DFT results

Calculations on NiAs-type PdTe with HSE06 yield a volume per atom of 21.3 A^3/atom. As measured, it has a volume of 21.17 Å³/atom (diffraction).
With AM05, we obtain for Ba2ZnF6 in I4/mmm (-2% biaxial strain in the (110) plane) a volume per atom of 14.5 A^3/atom.
With HSEsol+SOC, we obtain for rock-salt GaAs in Fm-3m a volume per atom of 18.4 A^3/atom. In the lab, GaAs (F-43m) shows a volume of 22.59 Å³/atom (diffraction).
With vdW-DF-cx, we obtain for CdSn2ZnO4 in Imm2, #44 a volume per atom of 16.8 A^3/atom.
With PBEsol, we obtain for CeAuGe in P63mc (-1.6% biaxial strain in the (11-20) plane) a volume per atom of 21.4 A^3/atom. When unstrained CeAuGe (P63mc) is measured, the volume is 22.79 Å³/atom (diffraction).
Calculations on Hf2NbSb in Ama2, #40 with PBEsol yield a volume per atom of 19.8 A^3/atom.
Calculations on BaGaCuS3 in Cmcm, #63 with r2SCAN yield a volume per atom of 20.7 A^3/atom.
Calculations on Cu3P in Pm-3m with r2SCAN-L yield a volume per atom of 20.9 A^3/atom. As measured, Cu3P (P63cm) has a volume of 12.48 Å³/atom (diffraction).
With LDA, we obtain for TaReTe4 in Pmma, #51 a volume per atom of 24.3 A^3/atom.
With SevenNet-l3i5+D3(BJ) (machine-learned potential), we obtain for C16H22Br6F2N2Sn in P-1 a volume per atom of 12.0 A^3/atom. Experimentally, C16H22Br6F2N2Sn (P-1) has a volume of 12.91 Å³/atom (296 K, diffraction).
Calculations on rhombohedral BiFeO3 in R3c, #161 (ε_biax = -2% in the (11-20) plane) with HSE06 yield a volume per atom of 12.2 A^3/atom. Experiment gives unstrained BiFeO3 (R3c) a volume of 12.47 Å³/atom (295 K, diffraction).
With PET-OMat-S (machine-learned potential), we obtain for BiTiF6 in R-3, #148 ([0001] axis strained uniaxially by -0.75%) (remark: doubtful: it relaxed to a cell whose proportions differ from the given one's by over 8%) a volume per atom of 18.1 A^3/atom.